Calculated properties

r²SCAN gives SrRuVO6 (P3) an elastic constant C11 of 214 GPa, an elastic constant C12 of 104 GPa, an elastic constant C13 of 61.8 GPa, an elastic constant C33 of 110 GPa, an elastic constant C44 of 40.7 GPa and an elastic constant C14 of -3.7 GPa.

r²SCAN+rVV10 predicts that CdIn4Sb4Se (R3m) has a Pugh ratio (K/G) of 2.23, a speed of longitudinal sound waves of 3.63 km/s, a transverse sound velocity of 1.92 km/s, a Debye-averaged speed of sound of 2.15 km/s, a Debye temperature of 198 K and a theoretical minimum κL of 0.40 W/(m K).

r²SCAN gives W2RhPt5 (Amm2) an imaginary part of the interband dielectric function at 0.5 eV of 62, an imaginary part of the interband dielectric function at 0.75 eV of 65, an imaginary part of the interband dielectric function at 1 eV of 42, an imaginary part of the interband dielectric function at 1.25 eV of 47, an imaginary part of the interband dielectric function at 1.5 eV of 37 and an imaginary part of the interband dielectric function at 2 eV of 35.

r²SCAN gives Sr5InGe2 (I4/mcm) an unsigned quadrupole coupling constant (QCC) of Ge of 51.7 MHz and a highest NQR transition frequency for Ge of 8.48 MHz.

r²SCAN gives HfTiNi (Cmcm) an unscreened intraband plasma energy of 4.12 eV, a minimum Drude plasma frequency over polarization directions of 4.01 eV, a first (lowest) plasmon energy of 15.31 eV, a plasmonic quality factor −ε1/ε2 at 633 nm of 0.16, an opaque-surface solar absorptance α_sol of 39 % and a luminous transmittance T_lum for a 10 nm thin film of 22 %.

r²SCAN gives Pt2Te (C2/m) an unscreened intraband plasma energy of 6.00 eV, a minimum Drude plasma frequency over polarization directions of 5.14 eV, a first (lowest) plasmon energy of 11.37 eV, a plasmonic quality factor −ε1/ε2 at 633 nm of 0.38, an opaque-surface solar absorptance α_sol of 32 % and a luminous transmittance T_lum for a 10 nm thin film of 21 %.

HSE predicts that PdIrO4 (P2/m) has a calculated bandgap of 0.00 eV.

r²SCAN+rVV10 gives CsAgHfCl6 (P-31c) a calculated minimum direct band gap with spin-orbit coupling of 3.19 eV.

GW (G₀W₀@r²SCAN) predicts that Sr2Si5N8 (Pmn21) has a calculated Eg^dir of 5.10 eV, a Z_VBM of 0.79, a quasiparticle residue at the bottom of the conduction band of 0.84, a calculated SOC-corrected band gap of 5.06 eV and a calculated minimum direct band gap with spin-orbit coupling of 5.10 eV. As measured, it has an optical gap of 4.4 eV (approximate, reflection spectrum).

r²SCAN gives Ca6Al7O16F (I-42d) a r2SCAN Eg w/o SOC of 4.36 eV.

r²SCAN predicts that the 121Sb Mössbauer spectrum of TlPb4Sb3O13 (R3m) has a Sb Mössbauer shift δ (w.r.t. InSb) of 8.08 mm/s, a signed quadrupole coupling constant (QCC) of Sb of 5.16 mm/s, a main component Vzz of the EFG tensor at Sb of -11.8 ×10²¹ V/m² and an electric field gradient asymmetry η at the antimony nucleus of 0.03.

r²SCAN predicts that δ-vanadium mononitride has an unscreened intraband plasma energy of 5.32 eV, a first (lowest) plasmon energy of 12.50 eV, an opaque-surface solar absorptance α_sol of 43 %, a luminous transmittance T_lum for a 10 nm thin film of 36 % and an interband ε2 averaged over 800–2500 nm of 21. As measured, VN (Fm-3m) has a plasma energy of 8.04 eV (film, 295 K, Drude-Lorentz fit to published optical spectra).

r²SCAN predicts that ScHfRu (Amm2) has an imaginary part of the interband dielectric function at 0.5 eV of 33, an imaginary part of the interband dielectric function at 0.75 eV of 28, an imaginary part of the interband dielectric function at 1 eV of 26, an imaginary part of the interband dielectric function at 1.25 eV of 22, an imaginary part of the interband dielectric function at 1.5 eV of 26 and an imaginary part of the interband dielectric function at 2 eV of 22.

r²SCAN shifted to the HSE06 gap with spin–orbit coupling gives Rb5NpO6 (C2/m) a refractive index for 589 nm light polarised at an angle of 6° to the a-axis of 1.83, a refractive index n along [010] at λ = 589 nm of 1.83 and a refractive index at 589 nm approximately along c* of 1.84.

r²SCAN gives Sc2SiSb (Cmcm) a formation enthalpy of -0.90 eV atom⁻¹.

r²SCAN+rVV10 shifted to the HSE06 gap gives C12H11N3OS (P-1) a refractive index for 589 nm light polarised at an angle of 17° to the a-axis of 1.63, an index of refraction at 37° to the b-axis for a wavelength of 589 nm of 1.98 and a refractive index at 589 nm at 51° to the c axis of 2.33.

r²SCAN gives HfVMn2 (Fm-3m) a formation enthalpy of -0.04 eV atom⁻¹.

r²SCAN gives Sr3CuAu (C2/m) an unscreened intraband plasma energy of 2.56 eV, a minimum Drude plasma frequency over polarization directions of 2.24 eV, a first (lowest) plasmon energy of 8.04 eV, a plasmonic quality factor −ε1/ε2 at 633 nm of 1.0, an opaque-surface solar absorptance α_sol of 35 % and a luminous transmittance T_lum for a 10 nm thin film of 52 %.

HSE predicts that Na3B3O4(OH)4 (Cc) has a calculated bandgap of 6.67 eV.

r²SCAN predicts that Na2NpO4 (Pbam) has a distance between the nearest neptunium and oxygen atoms of 1.89 Å and a distance between the nearest sodium and oxygen atoms of 2.35 Å.

r²SCAN gives RbCr3Se3 (P63/m) a mean Bader atomic volume of rubidium of 28.5 Å3, a mean Bader atomic volume of chromium of 13.4 Å3 and a mean Bader atomic volume of selenium of 34.0 Å3.

r²SCAN gives CaLa4Y2 (R-3m) a bulk modulus K of 25 GPa.

r²SCAN predicts that TiTaNb2C4 (P2/m) has a Bader partial charge averaged over Ti sites of 1.78 e, a Bader partial charge averaged over Ta sites of 2.05 e, a Bader partial charge averaged over Nb sites of 1.85 e and a Bader partial charge averaged over C sites of -1.88 e.

r²SCAN+rVV10 predicts that Ba2BiMnS5 (Cmc21) has a VB1–VB2 splitting in the spin channel of the VBM of 0.00 eV.

r²SCAN gives ScMgCu4 (F-43m) an imaginary part of the interband dielectric function at 0.5 eV of 108, an imaginary part of the interband dielectric function at 0.75 eV of 58, an imaginary part of the interband dielectric function at 1 eV of 54, an imaginary part of the interband dielectric function at 1.25 eV of 41, an imaginary part of the interband dielectric function at 1.5 eV of 20 and an imaginary part of the interband dielectric function at 2 eV of 16.

r²SCAN predicts that Sc6SnGe2S3 (C2/m) has a main component Vzz of the EFG tensor at Sn of -13.2 ×10²¹ V/m², an electric field gradient asymmetry η at the tin nucleus of 0.91, a main component Vzz of the EFG tensor at Ge of -2.70 ×10²¹ V/m², an electric field gradient asymmetry η at the germanium nucleus of 0.80, an unsigned quadrupole coupling constant (QCC) of Ge of 12.8 MHz and a highest NQR transition frequency for Ge of 2.02 MHz.

r²SCAN+rVV10 gives Pt2VSe3 (P21/m) a mean Bader atomic volume of platinum of 19.4 Å3, a mean Bader atomic volume of vanadium of 9.8 Å3 and a mean Bader atomic volume of selenium of 25.5 Å3.

r²SCAN predicts that SrAgAu2Al2 (P-3m1) has a real part of the relative permittivity at 633 nm of -3.5 and an absorptive part ε2 of the complex permittivity for 633 nm light of 11.

r²SCAN gives PdClF2 (P1) a CBM effective mass of 3.30 mₑ.

r²SCAN+U gives AgCuRhO4 (Imma) a mean Bader atomic volume of silver of 17.8 Å3, a mean Bader atomic volume of copper of 10.0 Å3, a mean Bader atomic volume of rhodium of 10.8 Å3 and a mean Bader atomic volume of oxygen of 11.3 Å3.

r²SCAN gives Sr2In2Ge3 (C2/m) an atomic volume of 27.6 A^3/atom.

r²SCAN predicts that ScSeS (C2/m) has a Bader partial charge averaged over Sc sites of 1.85 e, a Bader partial charge averaged over Se sites of -0.58 e and a Bader partial charge averaged over S sites of -1.27 e.